{"compound": "BaAu5", "space_group": "P6/mmm", "method": "r2SCAN+D3(BJ)", "volume [Å^3/atom]": 22, "lab value": "volume 21.23 Å³/atom (diffraction)"}
{"compound": "TiTaW2", "space_group": "Pmmm", "method": "EAM (force field)", "volume [Å^3/atom]": 17}
{"compound": "Sn3GeS8", "space_group": "P2/m", "method": "LDA", "volume [Å^3/atom]": 21}
{"compound": "wurtzite HgS", "space_group": "P63mc", "system": "-3.6% uniaxial strain along [11-20]", "method": "PBE", "volume [Å^3/atom]": 27, "lab value": "unstrained HgS (F-43m): volume 25.05 Å³/atom (diffraction)"}
{"compound": "BP", "space_group": "P6_3/mmc", "method": "WC", "volume [Å^3/atom]": 10, "lab value": "BP (F-43m): volume 11.68 Å³/atom (diffraction)"}
{"compound": "Co3Sn3Si", "space_group": "Cm", "system": "+1% biaxial strain in the (001) plane", "method": "r²SCAN", "volume [Å^3/atom]": 17}
{"compound": "ZrTaNb4N6", "space_group": "P3m1", "method": "PBE", "volume [Å^3/atom]": 11}
{"compound": "HfO2", "space_group": "I4/m", "method": "WC", "volume [Å^3/atom]": 14, "lab value": "HfO2 (P21/c): volume 11.53 Å³/atom (diffraction)"}
{"compound": "ScAlN2", "space_group": "P3m1", "method": "PET-OMat-S (machine-learned potential)", "volume [Å^3/atom]": 13}
{"compound": "In2YAlN4", "space_group": "Fmm2", "method": "PBEsol", "remark": "doubtful: it relaxed to a cell whose proportions differ from the given one's by over 8%", "volume [Å^3/atom]": 15}
{"compound": "Rb2Sn2Cl3I3", "space_group": "Pmmm", "method": "PBEsol", "volume [Å^3/atom]": 40}
{"compound": "CdZnSn2O6", "space_group": "R3", "method": "PBEsol", "volume [Å^3/atom]": 12}
{"compound": "Cu2InAlO4", "space_group": "P-3m1", "method": "PBE", "volume [Å^3/atom]": 12}
{"compound": "Sr3Hf2TaO9", "space_group": "P-3m1", "method": "PBEsol", "volume [Å^3/atom]": 13}
{"compound": "Cr2CN", "space_group": "R-3m", "system": "spins alternating (0001) planes", "method": "PBE", "volume [Å^3/atom]": 9}
{"compound": "LuYAl2O6", "space_group": "P4/mmm", "system": "at 1.5 GPa", "method": "LAK", "volume [Å^3/atom]": 10}